Simulation summary

Q: What does r2SCAN give for Pt5Ag3 (space group Amm2) (-0.5% isotropic strain within the (001) plane)?
A: The lattice constant a is 2.761 Å, the lattice parameter b is 16.06 Å, the cell parameter along the c axis is 5.703 Å, the D_calc is 17.06 g/cm3, the mean NN distance is 2.746 Å and the shortest Ag–neighbor distance in the first coordination shell is 2.739 Å.

Task: estimate the r2SCAN result for TiNbCo4 (space group F-43m).
Answer: lattice constant a 6.717 Å, D_calc 8.253 g/cm3 and mean NN distance 2.511 Å

Q: What does r2SCAN give for PtPd2Tl (space group P4/mmm) (+1.6% isotropic strain within the (001) plane)?
A: The lattice constant a is 4.178 Å, the cell parameter along the c axis is 3.854 Å, the D_calc is 15.12 g/cm3, the mean NN distance is 2.842 Å, the shortest Pd–neighbor distance in the first coordination shell is 2.842 Å and the distance from palladium to the furthest atom in its first coordination sphere is 2.954 Å.

Task: estimate the HSE06 result for Al2InAs3 (space group Cmc21) (under uniaxial strain of -1.5% in the [001] direction).
Answer: lattice constant a 12.34 Å, lattice parameter b 7.131 Å, cell parameter along the c axis 6.640 Å, D_calc 4.473 g/cm3, mean NN distance 2.480 Å and shortest In–neighbor distance in the first coordination shell 2.622 Å

Task: estimate the HSE06 result for ZrTiGe2O8 (space group I-4) (+2.4% isotropic strain within the (001) plane).
Answer: lattice constant a 4.884 Å, cell parameter along the c axis 10.19 Å, D_calc 5.636 g/cm3, mean NN distance 1.840 Å, shortest Zr–neighbor distance in the first coordination shell 2.145 Å and distance from zirconium to the furthest atom in its first coordination sphere 2.252 Å

Q: What does r2SCAN+D3(BJ) give for TiMo2S8 (space group P-3m1) (at 1 GPa)?
A: The lattice constant a is 7.044 Å, the cell parameter along the c axis is 5.781 Å, the D_calc is 3.317 g/cm3, the mean NN distance is 2.186 Å, the shortest Ti–neighbor distance in the first coordination shell is 2.387 Å and the distance from titanium to the furthest atom in its first coordination sphere is 2.387 Å.

Task: estimate the HSE06 result for Al7Sb5As2 (space group R3m) (under 1.5 GPa pressure).
Answer: lattice constant a 4.230 Å, cell parameter along the c axis 72.65 Å, D_calc 4.192 g/cm3, mean NN distance 2.563 Å, shortest Sb–neighbor distance in the first coordination shell 2.615 Å and distance from antimony to the furthest atom in its first coordination sphere 2.646 Å

Q: What does r2SCAN give for Au6In5Bi (space group R32)?
A: The lattice constant a is 7.545 Å, the cell parameter along the c axis is 16.73 Å, the D_calc is 11.87 g/cm3, the mean NN distance is 2.804 Å, the shortest Bi–neighbor distance in the first coordination shell is 2.977 Å and the distance from bismuth to the furthest atom in its first coordination sphere is 2.977 Å.

Task: estimate the r2SCAN+D3(BJ) result for titanium(IV) selenide (TiSe2) (space group R-3m).
Answer: lattice constant a 3.535 Å, cell parameter along the c axis 18.68 Å, D_calc 5.071 g/cm3, mean NN distance 2.547 Å, shortest Se–neighbor distance in the first coordination shell 2.547 Å and distance from selenium to the furthest atom in its first coordination sphere 2.547 Å
In the lab, TiSe2 (hexagonal, P-3m1) shows a density of 5.26 g/cm³.

Task: estimate the r2SCAN result for RhIn2 (space group I4/mcm).
Answer: lattice constant a 6.413 Å, cell parameter along the c axis 5.904 Å, D_calc 9.098 g/cm3 and mean NN distance 2.753 Å

Task: estimate the r2SCAN+D3(BJ) result for Sb6SeS5 (space group P1) (under 2 GPa pressure).
Answer: lattice constant a 5.497 Å, lattice parameter b 7.295 Å, cell parameter along the c axis 8.534 Å, D_calc 5.282 g/cm3, mean NN distance 2.539 Å and shortest Se–neighbor distance in the first coordination shell 2.658 Å

Q: What does HSE06 give for KMgBiF6 (space group P312) (at 3 GPa)?
A: The lattice constant a is 5.753 Å, the cell parameter along the c axis is 5.085 Å, the D_calc is 4.403 g/cm3, the mean NN distance is 2.086 Å and the mean bond length between the F site and its 3 nearest neighbours is 2.279 Å.

Q: What does r2SCAN give for Au3Cu4Si (space group P4/mmm) (at 9 GPa) (remark: doubtful)?
A: The lattice constant a is 2.761 Å and the cell parameter along the c axis is 14.03 Å.

Q: What does r2SCAN give for Mn3Co4Pd (space group P-4m2) (remark: doubtful: two programs disagree under PBEsol)?
A: The lattice constant a is 3.669 Å and the mean bond length between the Pd site and its 12 nearest neighbours is 2.676 Å.

Q: What does PBEsol give for Zn4SSe2Te (space group Pmm2) (at 4 GPa)?
A: The lattice constant a is 3.946 Å, the lattice parameter b is 7.908 Å, the cell parameter along the c axis is 5.536 Å, the D_calc is 5.566 g/cm3, the mean NN distance is 2.364 Å and the shortest Se–neighbor distance in the first coordination shell is 2.398 Å.

Task: estimate the r2SCAN+D3(BJ) result for C6H12AgN2O8 (space group P-1) (-1.2% biaxial strain in the (001) plane).
Answer: lattice constant a 4.607 Å, lattice parameter b 6.349 Å, cell parameter along the c axis 9.229 Å, D_calc 2.224 g/cm3, mean NN distance 1.157 Å and shortest N–neighbor distance in the first coordination shell 1.286 Å

Task: estimate the r2SCAN result for Ti2Cr2N3 (space group I4/mmm).
Answer: lattice constant a 4.129 Å, cell parameter along the c axis 7.951 Å, D_calc 5.922 g/cm3, mean NN distance 1.987 Å, shortest Cr–neighbor distance in the first coordination shell 1.988 Å and distance from chromium to the furthest atom in its first coordination sphere 2.065 Å

Task: estimate the r2SCAN+D3(BJ) result for C10H6As4O4 (space group Fmmm) (-1.2% isotropic strain within the (001) plane).
Answer: lattice constant a 6.408 Å, lattice parameter b 11.73 Å, cell parameter along the c axis 18.33 Å, D_calc 2.361 g/cm3, mean NN distance 1.272 Å and shortest H–neighbor distance in the first coordination shell 0.974 Å

Task: estimate the HSE06 result for silver sesquioxide (Ag2O3) (space group Fdd2).
Answer: lattice constant a 10.44 Å, lattice parameter b 12.76 Å, cell parameter along the c axis 3.807 Å, D_calc 6.907 g/cm3, mean NN distance 1.960 Å and shortest Ag–neighbor distance in the first coordination shell 1.939 Å
Measurements on it find a = 10.49, b = 12.869, c = 3.664 Å (diffraction, on the paper's own axes) and a density of 7.084 g/cm³.

Task: estimate the rVV10 result for CH7Ga3O (space group P-1).
Answer: lattice constant a 6.465 Å, lattice parameter b 6.817 Å, cell parameter along the c axis 8.612 Å, D_calc 2.334 g/cm3 and mean NN distance 1.506 Å

Q: What does PBEsol give for NaTaO3 (space group Cmcm)?
A: The lattice constant a is 7.738 Å, the lattice parameter b is 7.818 Å, the cell parameter along the c axis is 7.828 Å, the D_calc is 7.067 g/cm3 and the mean NN distance is 2.078 Å.
Experimentally, NaTaO3 (perovskite type, Pnma) has a density of 7.119 g/cm³ (X-ray cell volume).

Q: What does r2SCAN give for Ge3Si2C (space group Cm) (under 3 GPa pressure)?
A: The lattice constant a is 12.18 Å, the lattice parameter b is 3.591 Å, the cell parameter along the c axis is 5.180 Å, the D_calc is 4.631 g/cm3, the mean NN distance is 2.120 Å and the shortest Ge–neighbor distance in the first coordination shell is 2.002 Å.

Q: What does r2SCAN give for LiMgPdSn (space group F-43m)?
A: The lattice constant a is 6.455 Å, the D_calc is 6.331 g/cm3 and the mean NN distance is 2.795 Å.
Experiment gives it a = 6.412 Å (powder X-ray diffraction).

Q: What does PBEsol give for Nb2Co8NiAl (space group P3m1)?
A: The lattice constant a is 4.630 Å, the cell parameter along the c axis is 7.497 Å, the D_calc is 8.865 g/cm3 and the mean NN distance is 2.388 Å.

Task: estimate the r2SCAN+D3(BJ) result for C2H7N3O2 (space group P-1) (under 1 GPa pressure) (remark: doubtful: two programs disagree under rVV10).
Answer: lattice constant a 4.179 Å and cell parameter along the c axis 8.326 Å
When C2H7N3O2 (P-1) is measured, a = 4.345, b = 6.295, c = 8.543 Å (single crystal, 293 K, single-crystal X-ray diffraction, on the paper's own axes).

Q: What does r2SCAN give for Y3CuO6 (space group P-1)?
A: The lattice constant a is 3.579 Å, the lattice parameter b is 5.393 Å, the cell parameter along the c axis is 6.826 Å, the D_calc is 5.502 g/cm3 and the mean NN distance is 2.029 Å.

Task: estimate the r2SCAN result for TiNb4N5 (space group C2/m).
Answer: lattice constant a 10.35 Å, lattice parameter b 3.044 Å, cell parameter along the c axis 7.668 Å, D_calc 7.717 g/cm3, mean NN distance 2.152 Å and conventional unit cell angle β 119.3 degrees

Task: estimate the PBEsol result for Fe2P2O7 (space group P21/c).
Answer: lattice constant a 7.087 Å, lattice parameter b 8.222 Å, cell parameter along the c axis 9.265 Å, D_calc 3.878 g/cm3, mean NN distance 1.623 Å and conventional unit cell angle β 115.0 degrees

Task: estimate the r2SCAN result for V2TiSi2C5 (space group P3m1) (+1% isotropic strain within the (0001) plane).
Answer: lattice constant a 3.182 Å, cell parameter along the c axis 13.09 Å, D_calc 3.849 g/cm3, mean NN distance 1.921 Å, shortest C–neighbor distance in the first coordination shell 1.858 Å and distance from carbon to the furthest atom in its first coordination sphere 2.098 Å

Q: What does HSE06 give for ZnBH5 (space group C2/c)?
A: The lattice constant a is 6.297 Å, the lattice parameter b is 7.031 Å, the cell parameter along the c axis is 6.035 Å, the D_calc is 2.259 g/cm3, the mean NN distance is 1.351 Å and the conventional unit cell angle β is 116.6 degrees.

Q: What does r2SCAN give for Y3GaSe4S2 (space group P1) (+1.2% isotropic strain within the (001) plane)?
A: The lattice constant a is 6.734 Å, the lattice parameter b is 8.849 Å, the cell parameter along the c axis is 8.735 Å, the D_calc is 4.684 g/cm3, the mean NN distance is 2.561 Å and the shortest Ga–neighbor distance in the first coordination shell is 2.292 Å.

Q: What does r2SCAN give for SrPdNiGa5 (space group Imm2)?
A: The lattice constant a is 4.055 Å, the lattice parameter b is 7.131 Å, the cell parameter along the c axis is 9.955 Å, the D_calc is 6.937 g/cm3 and the mean NN distance is 2.507 Å.